DFT results

crystal & space group & functional & result & experiment \\
\hline
AgZn3GaS5 & P1 & Boltzmann equation in r²SCAN+rVV10 & off-diagonal fraction κ_OD/κ_L at 300 K (BTE, r2SCAN) 3.64 %; ratio of maximum to minimum directional lattice thermal conductivity at 300 K from the Boltzmann transport equation with the r2SCAN functional 1.40; smallest principal value of the lattice thermal conductivity tensor at 300 K from the Boltzmann transport equation with r²SCAN 3.95 W/(m K); average phonon linewidth-to-frequency ratio at 300 K from the Boltzmann transport equation with r2SCAN 1.70 %; average lattice thermal conductivity at 300 K from the Boltzmann transport equation with r2SCAN 4.58 W/(m K) & - \\
LuAlO3 & Pnma & Boltzmann equation in r²SCAN & off-diagonal fraction κ_OD/κ_L at 300 K (BTE, r2SCAN) 4.64 %; ratio of maximum to minimum directional lattice thermal conductivity at 300 K from the Boltzmann transport equation with the r2SCAN functional 1.12; smallest principal value of the lattice thermal conductivity tensor at 300 K calculated with the r²SCAN functional 10.35 W/(m K); average phonon linewidth-to-frequency ratio at 300 K from the Boltzmann transport equation with r2SCAN 1.39 %; average lattice thermal conductivity at 300 K from the Boltzmann transport equation with r2SCAN 11.14 W/(m K) & thermal conductivity 11 W/(m K) (perovskite, single crystal, undoped, approximate literature average) \\
h-gallium telluride & - & Boltzmann equation in r²SCAN+rVV10 & off-diagonal fraction κ_OD/κ_L at 300 K (BTE, r2SCAN) 0.29 %; ratio of maximum to minimum directional lattice thermal conductivity at 300 K from the Boltzmann transport equation with the r2SCAN functional 10.30; smallest principal value of the lattice thermal conductivity tensor at 300 K from the Boltzmann transport equation with r²SCAN 1.73 W/(m K); average phonon linewidth-to-frequency ratio at 300 K from the Boltzmann transport equation with r2SCAN 0.63 %; average lattice thermal conductivity at 300 K from the Boltzmann transport equation with r2SCAN 12.45 W/(m K) & GaTe (C2/m): thermal conductivity 8 W/(m K) (single crystal, 300 K, laser flash) \\
SrSn₂O₃ & Pnma, orthorhombic & Boltzmann equation in r²SCAN & off-diagonal fraction κ_OD/κ_L at 300 K (BTE, r2SCAN) 7.80 %; ratio of maximum to minimum directional lattice thermal conductivity at 300 K from the Boltzmann transport equation with the r2SCAN functional 2.83; smallest principal value of the lattice thermal conductivity tensor at 300 K from the Boltzmann transport equation with r²SCAN 2.05 W/(m K); average phonon linewidth-to-frequency ratio at 300 K from the Boltzmann transport equation with r2SCAN 3.53 %; average lattice thermal conductivity at 300 K from the Boltzmann transport equation with r2SCAN 3.40 W/(m K) & - \\
Ce₃VO₆ & R-3, rhombohedral & Boltzmann equation in r²SCAN & off-diagonal fraction κ_OD/κ_L at 300 K (BTE, r2SCAN) 5.67 %; r2SCAN average phonon linewidth-to-frequency ratio at 300 K 1.7 % & - \\
BaHgS₂ & Pmc2₁, orthorhombic & Boltzmann equation in r²SCAN & off-diagonal fraction κ_OD/κ_L at 300 K (BTE, r2SCAN) 13.32 %; ratio of maximum to minimum directional lattice thermal conductivity at 300 K from the Boltzmann transport equation with the r2SCAN functional 1.76; smallest principal value of the lattice thermal conductivity tensor at 300 K from the Boltzmann transport equation with r²SCAN 0.72 W/(m K); average phonon linewidth-to-frequency ratio at 300 K from the Boltzmann transport equation with r2SCAN 3.99 %; mean phonon thermal conductivity at 300 K calculated with the r2SCAN functional 1 W/(m K) & - \\
Al2SbAs & I-42d & Boltzmann equation in r²SCAN+rVV10 & off-diagonal fraction κ_OD/κ_L at 300 K (BTE, r2SCAN) 0.54 %; ratio of maximum to minimum directional lattice thermal conductivity at 300 K from the Boltzmann transport equation with the r2SCAN functional 1.08; smallest principal value of the lattice thermal conductivity tensor at 300 K from the Boltzmann transport equation with r²SCAN 39.61 W/(m K); average phonon linewidth-to-frequency ratio at 300 K from the Boltzmann transport equation with r2SCAN 0.24 %; average lattice thermal conductivity at 300 K from the Boltzmann transport equation with r2SCAN 41.73 W/(m K) & - \\
Mg₂Ge₃O₈ & C2/m, monoclinic & Boltzmann equation in r²SCAN & off-diagonal fraction κ_OD/κ_L at 300 K (BTE, r2SCAN) 2.52 %; ratio of maximum to minimum directional lattice thermal conductivity at 300 K from the Boltzmann transport equation with the r2SCAN functional 1.72; smallest principal value of the lattice thermal conductivity tensor at 300 K from the Boltzmann transport equation with r²SCAN 14.27 W/(m K); average phonon linewidth-to-frequency ratio at 300 K from the Boltzmann transport equation with r2SCAN 1.39 %; average lattice thermal conductivity at 300 K from the Boltzmann transport equation with r2SCAN 19.14 W/(m K) & - \\
RbInTe2 & I4/mcm & Boltzmann equation in r²SCAN & off-diagonal fraction κ_OD/κ_L at 300 K (BTE, r2SCAN) 5.88 %; ratio of maximum to minimum directional lattice thermal conductivity at 300 K from the Boltzmann transport equation with the r2SCAN functional 3.02; smallest principal value of the lattice thermal conductivity tensor at 300 K from the Boltzmann transport equation with r²SCAN 0.69 W/(m K); average phonon linewidth-to-frequency ratio at 300 K from the Boltzmann transport equation with r2SCAN 2.44 %; average lattice thermal conductivity at 300 K from the Boltzmann transport equation with r2SCAN 1.16 W/(m K) & - \\
zirconium nickel tin half-Heusler & - & Boltzmann equation in r²SCAN+rVV10 & off-diagonal fraction κ_OD/κ_L at 300 K (BTE, r2SCAN) 0.68 %; ratio of maximum to minimum directional lattice thermal conductivity at 300 K from the Boltzmann transport equation with the r2SCAN functional 1.00; smallest principal value of the lattice thermal conductivity tensor at 300 K from the Boltzmann transport equation with r²SCAN 18.44 W/(m K); mean phonon Γ/ω (r2SCAN+vdW, 300 K) 0.5 %; average lattice thermal conductivity at 300 K from the Boltzmann transport equation with r2SCAN 18.44 W/(m K) & thermal conductivity 11.14 W/(m K) (half-Heusler, 298 K) \\
AgIn₃Sb₂Te₂ & P-4m2, tetragonal & Boltzmann equation in r²SCAN+rVV10 & off-diagonal fraction κ_OD/κ_L at 300 K (BTE, r2SCAN) 3.00 %; average phonon linewidth-to-frequency ratio at 300 K from the Boltzmann transport equation with r2SCAN 2.70 % & - \\
α-alumina & R-3c, rhombohedral & Boltzmann equation in r²SCAN & off-diagonal fraction κ_OD/κ_L at 300 K (BTE, r2SCAN) 1.71 %; ratio of maximum to minimum directional lattice thermal conductivity at 300 K from the Boltzmann transport equation with the r2SCAN functional 1.10; smallest principal value of the lattice thermal conductivity tensor at 300 K from the Boltzmann transport equation with r²SCAN 34.66 W/(m K); average phonon linewidth-to-frequency ratio at 300 K from the Boltzmann transport equation with r2SCAN 0.73 %; average lattice thermal conductivity at 300 K from the Boltzmann transport equation with r2SCAN 35.84 W/(m K); mean phonon thermal conductivity κ_ph at 300 K and 20 nm grain size calculated with the r2SCAN functional 12.7 W/(m K) & thermal conductivity 30 W/(m K) (sapphire (α), 300 K) \\